compound & symmetry & case & functional & remark & volume [Å³/atom] & observed \\
\hline
tetragonal Ba$_2$ZrTiO$_6$ & P4/mmm, no. 123 & 8 GPa & MACE-MPA-0 (machine-learned potential) & - & 14 & - \\
rhombohedral Li$_2$TaNbSe$_6$ & R3, no. 146 & - & MACE-MPA-0 (machine-learned potential) & - & 23 & - \\
monoclinic Cu$_3$In$_2$AlO$_6$ & C2/m, no. 12 & (010) in-plane biaxial strain of +1.5% & MACE-MPA-0 (machine-learned potential) & - & 13 & - \\
Co2NiSi6 & I4/mmm & +2% biaxial strain in the (001) plane & PET-OMat-S (machine-learned potential) & - & 13 & - \\
BaCaPd4As4 & I4/mmm & - & GGA-PBEsol & - & 20 & - \\
orthorhombic MgBe$_4$SSe$_4$ & Imm2, no. 44 & - & GGA-PBEsol & - & 18 & - \\
rhombohedral KAsO$_2$ & R$\bar{3}$m, no. 166 & - & MACE-MPA-0 (machine-learned potential) & - & 15 & KAsO2 (Pbcm): volume 18.03 Å³/atom (diffraction) \\
hexagonal Cu$_2$SnAg & P$\bar{6}$m2, no. 187 & - & r²SCAN & - & 18 & - \\
hexagonal Fe$_7$Ru & P$\bar{6}$m2, no. 187 & 8 GPa & optB88-vdW & doubtful & 10 & - \\
CaCu5-type ThNi$_5$ & - & (0001) in-plane biaxial strain of +0.75% & GGA-PBEsol & - & 14 & unstrained ThNi5 (P6/mmm): volume 13.96 Å³/atom (diffraction) \\
trigonal ScCu$_2$InO$_4$ & P$\bar{3}$m1, no. 164 & (0001) in-plane biaxial strain of +1.5% & GGA-PBEsol & - & 13 & - \\
orthorhombic InBi & Pmmn, no. 59 & (001) in-plane biaxial strain of -2% & PET-OMAD-S (machine-learned potential) & - & 28 & unstrained InBi (P4/nmm): volume 29.88 Å³/atom (diffraction) \\